Calculated properties

formula; symmetry; case; theory; remark; ω_max(Γ) [cm⁻¹]; measured
Cs2KRhH6; Fm-3m; -; PBEsol; without LO-TO splitting; 1854; -
KTlS5; Cm; -; PBEsol; without LO-TO splitting; 470; -
ordered AlP0.5Sb0.5; R3m; [0001] axis strained uniaxially by +2.25%; vdW-DF2; without LO-TO splitting; 388; -
MgLu2GeO6; R3; +2.4% biaxial strain in the (0001) plane; r2SCAN; without LO-TO splitting; 657; -
ZrNiGe2; P4/nmm; -; PBEsol; without LO-TO splitting; 272; -
Ta2HfVN4; P4mm; -; PBEsol; without LO-TO splitting; 684; -
ZnBiBr; Cmcm; -; rVV10; without LO-TO splitting; 174; -
Ti3Pd3GeSi2; P-62m; -; PET-OMat-S (machine-learned potential); without LO-TO splitting; 369; -
Mg4InGaBi2N8; Pm; -; MACE-MPA-0 (machine-learned potential); without LO-TO splitting; 552; -
PdSnTe4; C2/m; -; rev-vdW-DF2; without LO-TO splitting; 182; -
BaGeTe2; R-3m; -; PBEsol; without LO-TO splitting; 138; -
RbICl2; R-3m; -; PBEsol; without LO-TO splitting; 262; -
ordered Cd0.8Zn0.2Se; I-4m2; -; Stillinger-Weber (force field); without LO-TO splitting; 306; -
ordered Sc0.25Al0.75N; R3m; +1.5% biaxial strain parallel to (0001); r2SCAN+D3(BJ)-ATM; without LO-TO splitting; 825; -
BaCd2S3; Immm; cell parameters taken from BaSr2S3; N12; without LO-TO splitting; 215; -
NaAg2GaCl6; R3; -; PET-OMat-S (machine-learned potential); without LO-TO splitting; 263; -
KAg2SbSe4; I-42m; +1% biaxial strain parallel to (100), zero out-of-plane strain; PBEsol; without LO-TO splitting; 236; -
A-La2O3; -; +3.6% shear, axes [1-100] and [0001]; r2SCAN; without LO-TO splitting; 444; unstrained La2O3 (P-3m1): highest zone-centre phonon 408 cm⁻¹ (single crystal, Raman spectroscopy)
CdCN2; I-42d; -; PET-OMat-S (machine-learned potential); without LO-TO splitting; 2058; -
eta-AuSn4; Ccce; [001] axis strained uniaxially by +0.8%; MACE-MPA-0 (machine-learned potential); without LO-TO splitting; 121; -
MnVCo6Ga4; C2/m; -; r2SCAN; "doubtful; without LO-TO splitting"; 307; -
HfBe2; P6/mmm; -; HISS; without LO-TO splitting; 631; -
TaNiAl; P-6m2; -; MACE-MPA-0 (machine-learned potential); without LO-TO splitting; 340; -
GdScO3; Pnma; [100] axis strained uniaxially by +1%; HSE06; without LO-TO splitting; 663; unstrained GdScO3 (Pnma): highest zone-centre phonon 669 cm⁻¹ (single crystal, polarized Raman scattering at room temperature)